Computed values

Co1 Fe3 O8 Rb3 (P1, No. 1)
functional: r2SCAN+U
calculated band gap: 1.60 eV

Ni2 P3 Si1 (P21, No. 4)
functional: r2SCAN
volume: 13.7 Å³/atom

BaMnF4 (barium manganese fluoride) (Cmc21, No. 36)
functional: r2SCAN
energy of formation: -3.54 eV/atom

KTaF6 (potassium hexafluorotantalate) (Fm-3m, No. 225)
functional: PBE0
energy of formation: -3.43 eV/atom

LiFe5O8 (lithium ferrite) (R3m, No. 160)
functional: HSE06
net moment: 0.71 μB/atom
measured: Li0.5Fe2.5O4 (alloy, spinel): saturation moment per atom = 0.371 μB (0 K)

Li1 Mn2 P2 (I4/mmm, No. 139)
functional: r2SCAN
calculated band gap: 0.00 eV

Gd2 Hg1 O4 (P-3m1, No. 164)
functional: r2SCAN
largest atomic moment: 6.84 μB
magnetisation: 0.00 T
lead of parallel spins over the best other order: -3 meV per magnetic atom

A15 Zr3Au (Pm-3n)
functional: PBE
calculated band gap: 0.00 eV
measured: band gap = 0 eV (a metal, no gap)

Cs1 Cu1 O2 (Cmcm, No. 63)
functional: r2SCAN
density: 4.32 g/cm³
energy above competing phases: -82 meV/atom
cohesive energy: 3.71 eV/atom

F6 Hf1 Hg2 (C2/c, No. 15)
functional: r2SCAN+rVV10
volume: 15.6 Å³/atom

rutile-type beryllium fluoride (P42/mnm, No. 136)
functional: HSE06
net moment: 0.00 μB/atom

Li1 N2 Nb1 (Fdd2, No. 43)
functional: r2SCAN+rVV10
energy of formation: -1.18 eV/atom